DFT results

compound	space group	system	experimental value	functional	remark	result
Ca4ZnBi	P4mm	-	-	r²SCAN	-	density 3.704 g/cm³; mean distance to the nearest neighbour 3.198 Å; lattice constant a 4.778 Å; lattice constant c 8.538 Å; mean distance from the Zn site to its 9 nearest neighbours 3.330 Å
LiCaSnNbO6	F-43m	-	-	GGA-PBEsol	without LO-TO splitting	highest zone-center phonon frequency 908 cm-1
MgHgZnTe3	Cm	-	-	SevenNet-0 (machine-learned potential)	-	shear modulus (Hill average) 11.73 GPa; Young's modulus (Hill average) 31.78 GPa; highest zone-centre vibration of the computed cell 256.4 cm⁻¹; energy relative to the P3m1 order with 33% unlike pairs 3.236 meV/atom
CaMg2As2	P-3m1	+0.8% biaxial strain in the (0001) plane	-	PBE+D4	doubtful	lowest optical phonon at the zone centre (negative if imaginary) 102.8 cm⁻¹
TaNiSi	F-43m	-	-	PET-OMat-S (machine-learned potential)	-	shear modulus (Hill average) 65.11 GPa; Young's modulus (Hill average) 175.9 GPa; elastic constant C11 278.0 GPa; elastic constant C12 155.8 GPa; elastic constant C44 67.91 GPa; Poisson's ratio (Hill average) 0.351
Ba2TiSnO6	P4/mmm	+2% biaxial strain in the (100) plane	-	GGA-PBEsol	-	volume 13.7 Å³/atom
tungsten phosphide	Fm-3m	-	WP (Pnma): volume 14.39 Å³/atom (diffraction)	GGA-PBE	-	volume 15.2 Å³/atom
ordered MoS0.5Se0.75Te0.75	P3m1	-	-	PBE+D3(BJ)	-	elastic constant C44 22.63 GPa; Poisson's ratio (Hill average) 0.201
RbNa5S6	Amm2	-	-	GGA-PBE	doubtful: it includes the strain energy of another functional's geometry	formation energy -0.80 eV/atom
In3P2As	Imm2	-	-	PBE+D4	without LO-TO splitting	highest zone-center phonon frequency 325 cm-1
Mg4FeAlO7	P63/mmc	-	-	PBE+U	-	volume 11.3 Å³/atom
Y3InGa3AlN8	Pm	+2% uniaxial strain along [001]	-	GGA-PBE	-	hole mass (harmonic mean over directions) 2.379 m_e; energy relative to the unstrained cell 2.225 meV/atom; uniaxial stress, positive in tension 2.577 GPa
GaInO3	R3c	-	-	MACE-MPA-0+D3(BJ) (machine-learned potential)	-	formation energy -1.92 eV/atom
LuPtCu4	F-43m	-	-	GGA-PBEsol	without LO-TO splitting	highest zone-center phonon frequency 342 cm-1
FePSe3	R-3	-3.6% biaxial strain in the (0001) plane	-	PBE+D3(BJ)	doubtful	energy relative to the unstrained cell 23.84 meV/atom; mean in-plane stress, positive in tension -6.035 GPa
ordered Al0.75In0.25N	Pm-3m	-	-	DFT-LDA	doubtful	hole mass (harmonic mean over directions) 0.407 m_e